Calculated properties

## Be4CoAl in F-43m, no. 216
WC results
calculated largest gap near EF: 0.430 eV
calculated E_LUMO − E_HOMO: 0.430 eV

## YScIn2N4 in I4/mmm, no. 139
r²SCAN0 results
calculated largest gap near EF: 1.851 eV
calculated E_LUMO − E_HOMO: 1.851 eV

## KBe4As3 in P4/mmm, neutral As vacancy (8-fold site), 32-atom cell
DFT (r2SCAN) results
remark: doubtful
calculated largest gap near EF: 0.318 eV

## Cs3MnH5 in I4/mcm, no. 140, neutral lithium interstitial defect, 36-atom cell
mBEEF results
calculated largest gap near EF: 1.837 eV
calculated E_LUMO − E_HOMO: 0.087 eV

## ordered W0.5Mo0.5Se2 in R3m, no. 160, neutral molybdenum vacancy, 24-atom cell
rVV10 results
calculated largest gap near EF: 0.355 eV
calculated E_LUMO − E_HOMO: 0.000 eV
experiment: W0.5Mo0.5Se2 (monolayer, P63/mmc): optical gap 1.57 eV (monolayer, 300 K, photoluminescence)

## CdGa2SnO6 in C2/c, no. 15
HISS results
calculated largest gap near EF: 4.248 eV
calculated E_LUMO − E_HOMO: 4.248 eV

## Hf3ZrTiSe10, atomically thin sheet
HISS results
calculated largest gap near EF: 1.325 eV
calculated E_LUMO − E_HOMO: 1.325 eV

## 3R-CuAlO2
r²SCAN-L results
calculated largest gap near EF: 2.122 eV
calculated E_LUMO − E_HOMO: 2.122 eV

## WMo3S2Te6 in Imm2, Se substituting for Te (next to 3 Mo), 1 in 12
r²SCAN+rVV10 results
calculated largest gap near EF: 0.545 eV
calculated E_LUMO − E_HOMO: 0.545 eV

## PbTiO3 in P21/m, no. 11
DD-RSH-CAM results
calculated largest gap near EF: 4.772 eV
calculated E_LUMO − E_HOMO: 4.772 eV

## Na2CS3 in C2/c
DFT-PBEsol results
calculated largest gap near EF: 1.062 eV
calculated E_LUMO − E_HOMO: 1.062 eV

## KMgBi in P4/nmm, neutral K vacancy, 24-atom cell
DFT-PBEsol results
calculated largest gap near EF: 0.559 eV
calculated E_LUMO − E_HOMO: 0.000 eV
experiment: undoped KMgBi (P4/nmm): band gap 0.02 eV (single crystal, 5.2 K, scanning tunnelling spectroscopy)

## BaGeAs2O8 in C2/m, no. 12
hybrid DFT (HSE06) results
calculated largest gap near EF: 5.127 eV
calculated E_LUMO − E_HOMO: 5.127 eV

## Ga3AlSeTe5 in Cm, no. 8, antimony incorporated on the selenium sublattice, 1 in 5
r²SCAN+rVV10 results
calculated largest gap near EF: 0.586 eV
calculated E_LUMO − E_HOMO: 0.586 eV

## In2Ga3P3As2 in Cm, no. 8
hybrid DFT (HSE06) results
calculated largest gap near EF: 0.959 eV
calculated E_LUMO − E_HOMO: 0.959 eV

## CaGe2O5 in P-1, H substituting for O (site 1 of 5), 1 in 20
HSEsol results
calculated largest gap near EF: 2.990 eV
calculated E_LUMO − E_HOMO: 0.937 eV
net spin magnetic moment per cell: 1 Bohr magnetons
highest spin magnetic moment among all atomic sites: 0.160 Bohr magnetons

## Mg3Cd2HgTe6 in Cm, no. 8, neutral cadmium vacancy (site 1 of 2), 36-atom cell
DFT (LDA) results
calculated largest gap near EF: 1.139 eV
calculated E_LUMO − E_HOMO: 0.000 eV

## BaTiO3 in C2221, no. 20, sodium incorporated on the barium sublattice (site 2 of 2), 1 in 6
hybrid DFT (HSE06) results
remark: doubtful
calculated largest gap near EF: 1.833 eV
experiment: undoped BaTiO3 (tetragonal, P4mm): band gap 3.3 eV

## Ga4BAs5 in I-4, no. 82, neutral gallium antisite on the boron site, 40-atom cell
DFT (r2SCAN) results
calculated largest gap near EF: 1.399 eV
calculated E_LUMO − E_HOMO: 1.399 eV

## LiZn2AlO4 in I-42m, no. 121
vdW-DF results
calculated largest gap near EF: 2.935 eV
calculated E_LUMO − E_HOMO: 2.935 eV

## Sc3InAl3N7 in Cm, no. 8, zirconium incorporated on the scandium sublattice (site 3 of 3), 1 in 9
hybrid DFT (HSE06) results
calculated largest gap near EF: 2.406 eV
calculated E_LUMO − E_HOMO: 0.000 eV

## MgS in Pmmn, no. 59, neutral sulfur vacancy (site 1 of 2), 72-atom cell
DFT (LDA) results
calculated largest gap near EF: 2.098 eV
calculated E_LUMO − E_HOMO: 2.098 eV

## MgHgS2 in Pmc21
mBJ results
calculated largest gap near EF: 2.306 eV
calculated E_LUMO − E_HOMO: 2.306 eV

## CuCdAlS3 in Cm, no. 8, neutral sulfur vacancy (next to 1 Al, 2 Cd and 1 Cu), 36-atom cell
DFT-PBEsol results
calculated largest gap near EF: 0.739 eV
calculated E_LUMO − E_HOMO: 0.739 eV

## Li2PbF6 in R3, no. 146
RS-DDH results
calculated largest gap near EF: 8.319 eV
calculated E_LUMO − E_HOMO: 8.319 eV

## kesterite-type Cu2ZnGeTe4, bromine incorporated on the tellurium sublattice, 1 in 16
hybrid DFT (HSE06) results
calculated largest gap near EF: 0.361 eV
calculated E_LUMO − E_HOMO: 0.000 eV

## Hf4S2Se5Te in Pm, neutral Te vacancy, 48-atom cell
HSE06+D3(BJ) results
remark: doubtful: the moment doesn't fit the electron count, so bands are partly filled on this k-mesh
calculated largest gap near EF: 0.961 eV
calculated E_LUMO − E_HOMO: 0.000 eV
net spin magnetic moment per cell: 0.506 Bohr magnetons
highest spin magnetic moment among all atomic sites: 0.145 Bohr magnetons

## RbFeS2 in C2/m, no. 12, chlorine incorporated on the sulfur sublattice (2-fold site), 1 in 20
N12-SX results
remark: doubtful
calculated largest gap near EF: 1.726 eV
calculated E_LUMO − E_HOMO: 1.726 eV

## Ba2LaRuO6 in R-3, Sc substituting for Ba, 1 in 6
mTASK results
remark: not the ground state; doubtful
calculated largest gap near EF: 1.236 eV

## Ca6Sn2NF in Fm-3m, no. 225, neutral calcium vacancy, 30-atom cell
hybrid DFT (HSE06) results
calculated largest gap near EF: 0.275 eV
calculated E_LUMO − E_HOMO: 0.000 eV

## SrLa2HfO6 in R3, no. 146, phosphorus incorporated on the oxygen sublattice (next to 1 Hf, 2 La and 1 Sr), 1 in 18
hybrid DFT (HSE06) results
calculated largest gap near EF: 1.782 eV
calculated E_LUMO − E_HOMO: 1.476 eV
net spin magnetic moment per cell: 1 Bohr magnetons
highest spin magnetic moment among all atomic sites: 0.579 Bohr magnetons

## monoclinic Ga2S3 in Cc, Hg substituting for Ga (site 1 of 2), 1 in 16
HISS results
calculated largest gap near EF: 2.223 eV
calculated E_LUMO − E_HOMO: 1.078 eV
net spin magnetic moment per cell: 1 Bohr magnetons
highest spin magnetic moment among all atomic sites: 0.530 Bohr magnetons
experiment: undoped Ga2S3 (Cc): band gap 3.2 eV